CaIr2SiGe [I4mm], +1% biaxial strain parallel to (100)
functional: r²SCAN
remark: without LO-TO splitting
highest-frequency Γ mode without LO–TO splitting: 395 1/cm

Cd3In2GaP3Se3 [Cm], +1.6% biaxial strain in the (010) plane
functional: HSE
computed direct band gap: 1.215 eV
ΔE vs. the undeformed cell: 4.842 meV per atom
average in-plane stress (σ_xx + σ_yy)/2 (tensile > 0): 1.836 GPa

Ca8CoPt [Fm-3m]
functional: GGA-PBEsol
remark: doubtful
enthalpy of mixing ΔH_mix from the Pm-3m end members Ca4Co and Ca4Pt: -4.293 meV per atom

HfAu2In [P4/mmm]
functional: r²SCAN
atomic volume: 19.6 A^3/atom
observed: HfAu2In (Fm-3m): volume = 17.28 Å³/atom (diffraction)

MgScCu2 [P6_3/mmc]
functional: GGA-PBEsol
theoretical density: 5.004 g/cm^3
average nearest-neighbor distance: 2.570 Å
cell length a: 4.386 Å
unit cell dimension c: 7.820 Å
avg. NN distance at the Sc site (8 neighbors): 2.783 Å

Cu5Ge [P2/m]
functional: r²SCAN
N(E) within ~0.4 eV of E_F: 0.298 states/eV per atom

TiPtAl [P63/mmc], -1.2% uniaxial strain along [11-20]
functional: PBEsol+DMFT
computed band-gap energy: 0.00 eV

CaCu2Zn2B [P4/mmm]
functional: OFR2
formation energy: -0.07 eV per atom